r²SCAN with independent particles and HSE06's gap, at 532 nm run on tetragonal strontium magnesium tungstate, gap: own, wavelength: 532, thickness: 500 finished: refractive index at 532 nm, if that lies below the direct gap = 2.10, birefringence at 532 nm, if that lies below the direct gap = 0.008
DFT-r2SCAN run on 1T-palladium diselenide finished: bulk modulus = 49 GPa
vdW-DF-cx run on HfSb₂ (hafnium diantimonide) (space group P4/nmm) finished: net magnetic moment = 0.00 μB per atom
r²SCAN, harmonic run on NiGe₂ (nickel digermanide) (space group Cmce) finished: top of the phonon spectrum by r2SCAN = 260 cm⁻¹, lowest phonon among the waves that double the cell (negative if imaginary) by r2SCAN = 55 cm⁻¹, ratio of the lowest phonon gap's upper edge to its lower (1 if there is no gap) by r2SCAN = 1.03, root-mean-square displacement of Ge along one axis at 0 K by r2SCAN = 0.0415 Å, mean frequency of Ge's vibrations by r2SCAN = 154 cm⁻¹, mean force constant of Ge by r2SCAN = 112 N/m
DFT-r2SCAN run on YThCo₄B₄ (space group P4/mmm) finished: volume = 12.2 Å³ per atom
Boltzmann equation in r²SCAN run on wurtzite-kesterite copper zinc tin sulphide finished: share of the lattice thermal conductivity that is tunnelling between modes at 300 K by the Boltzmann equation in r2SCAN = 1.97 %, ratio of the best direction's lattice thermal conductivity to the worst's at 300 K by the Boltzmann equation in r2SCAN = 1.13, lattice thermal conductivity in its worst direction at 300 K by the Boltzmann equation in r2SCAN = 8.04 W/(m K), mean width of the phonons, as a share of their frequency, at 300 K by the Boltzmann equation in r2SCAN = 2.24 %, mean lattice thermal conductivity in r2SCAN at 300 K = 8.49 W/(m K) [expt.: Cu2ZnSnS4 (I-4): thermal conductivity 5.1 W/(m K) (single crystal, 295 K, 3-omega method)]
DFT-PBEsol run on MgBe₂Te₃ (space group Imm2) finished: bulk modulus = 51 GPa
DFT-r2SCAN run on Zr₄AlN₂ (space group Cmcm) finished: density = 6.29 g/cm³, energy above competing phases = 52 meV/atom, cohesive energy = 6.41 eV/atom, states at Fermi level = 0.37 per eV per atom
DFT-HSE06 run on AgZn₃GaS₅ (space group P1) finished: lattice thermal conductivity along a at 300 K by the Boltzmann equation in HSE06 = 5.99 W/(m K), lattice thermal conductivity along b at 300 K by the Boltzmann equation in HSE06 = 4.60 W/(m K), lattice thermal conductivity along c at 300 K by the Boltzmann equation in HSE06 = 4.86 W/(m K), free path beyond which half of the heat is carried at 300 K by the Boltzmann equation in HSE06 = 225.3 nm, mean lattice thermal conductivity with one isotope of each element at 300 K by the Boltzmann equation in HSE06 = 5.20 W/(m K), share of the heat-carrying phonons' scattering that is by four-phonon collisions at 300 K by the Boltzmann equation in HSE06 = 16.4 %
DFT-r2SCAN run on Ta₉VO₂₅ (space group I4̄) finished: electronic permittivity = 4.73, lowest optical vibration at Γ = 28 cm⁻¹, highest vibration at Γ, with the longitudinal shift = 1030 cm⁻¹, mean frequency of the polar vibrations = 51 cm⁻¹
DFT-HSE06 run on Cu₂SiSe₂S (space group Cmc2₁) finished: formation energy = -0.46 eV per atom
r²SCAN+rVV10 run on TmCoO₃ (thulium cobaltite) (space group Pnma) (remark: 4f moments left out) finished: net magnetic moment = 0.00 μB per atom
r²SCAN+rVV10 run on HgBeSe₂ (space group I4̄2d) finished: bulk modulus = 66 GPa
DD-r²SCANH with spin-orbit coupling run on arsenopyrite-type RuSbS finished: calculated band gap = 1.33 eV
DFT-r2SCAN run on Ca₉Bi₃N₂ (space group P3̄m1), (101̄0) face finished: work function = 2.91 eV
DFT-r2SCAN run on Zn₃Ta₂O₈ (space group C2/c), (111) face finished: surface energy = 0.90 J/m²
evGW0 from r²SCAN run on beta-calcium orthosilicate (space group P2₁/c) finished: least direct gap by evGW0 = 8.22 eV
DFT-r2SCAN run on Ba₂SnS₃F₂ (space group Pnma) finished: formation energy = -2.46 eV per atom
DFT-HSE06 run on Li₅Cu(PO₄)₂ (space group Pm) finished: formation energy = -2.30 eV per atom
Boltzmann equation in r²SCAN+rVV10, with Pb's mass set to 15 run on PbCu₂CdTe₃S (space group Cm), temperature: 300, mass of: Pb, mass: 15.0 (remark: without scattering by electrons) finished: mean lattice thermal conductivity at 300 K by the Boltzmann equation in r2SCAN, with one element's mass changed = 3.25 W/(m K), lattice thermal conductivity in its best direction at 300 K by the Boltzmann equation in r2SCAN, with one element's mass changed = 3.65 W/(m K), lattice thermal conductivity in its worst direction at 300 K by the Boltzmann equation in r2SCAN, with one element's mass changed = 2.47 W/(m K), ratio of the best direction's lattice thermal conductivity to the worst's at 300 K by the Boltzmann equation in r2SCAN, with one element's mass changed = 1.48, mean lattice thermal conductivity with one isotope of each element at 300 K by the Boltzmann equation in r2SCAN, with one element's mass changed = 3.29 W/(m K), lattice thermal conductivity along a at 300 K by the Boltzmann equation in r2SCAN, with one element's mass changed = 3.62 W/(m K)
DFT-r2SCAN run on CaPr2 (space group P63/mmc) (remark: 4f moments left out) finished: largest atomic moment = 0.13 μB, magnetisation = 0.02 T, size of the spin polarisation at Fermi level = 25 %
r²SCAN's bands fitted to HSE06's (with spin-orbit coupling) run on Na2GeSe3 (space group P21/c) finished: band gap of the bands used, in HSE06 with spin-orbit coupling = 2.61 eV
phonons alone in PBEsol, at 300 K run on Ti3O (space group P-31c) finished: mean free path of electrons at 300 K = 2.8 nm
DFT-HSE06 run on CaGeSe₂ (space group R3̄m) finished: calculated least direct gap = 1.94 eV
r²SCAN+rVV10 run on NbSe₅ (space group Cmcm) finished: density = 5.40 g/cm³, energy above competing phases = 61 meV/atom, cohesive energy = 3.84 eV/atom, states at Fermi level = 0.24 per eV per atom
r²SCAN+rVV10 run on AgCuMgSiTe4 (space group I-4), (001) surface finished: surface energy = 0.54 J/m²
PBEsol, with the gap widened to HSE06's run on ordered Mg₀.₂₅Zn₀.₇₅Te (space group I4̄2m) finished: electronic permittivity with the gap widened to HSE06's = 7.0, static permittivity with the gap widened to HSE06's = 9.9
r²SCAN+rVV10 run on CsTeF₅ (caesium pentafluorotellurate(IV)) (space group Pnma) finished: bulk modulus = 18 GPa
DFT-r2SCAN run on Zr₂CuSb₃ (space group P4̄m2) finished: density = 6.87 g/cm³, cohesive energy = 4.21 eV/atom, states at Fermi level = 0.217 per eV per atom
DFT-r2SCAN run on La₆ZnSi₂ (space group P6̄2m) finished: shear modulus = 20 GPa, Young's modulus = 53 GPa
DFT-r2SCAN run on GaVO₄ (gallium orthovanadate) (space group I4̄) finished: formation energy = -2.29 eV per atom
DFT-r2SCAN run on Sr₂MgAl₇ (space group P4̄m2) finished: formation energy = -0.25 eV per atom